Compound, Space group, Case, Method, Result, experiment
SrAg2GeS4, "I222, No. 23", "neutral sulfur monovacancy (V(S)), S-rich", r2SCAN meta-GGA, ΔEf 1.79 eV, -
PmTiSbO6, "P312, No. 149", (11-22) face, r2SCAN meta-GGA, specific surface energy 1.11 J m⁻², -
LiFeAs, P4/nmm, -, r2SCAN meta-GGA, volume per atom 15.7 Å^3/atom, "volume 14.94 Å³/atom (100 K, diffraction)"
thortveitite (scandium disilicate), -, -, r2SCAN meta-GGA, volume per atom 11.5 Å^3/atom, volume 11.47 Å³/atom (diffraction)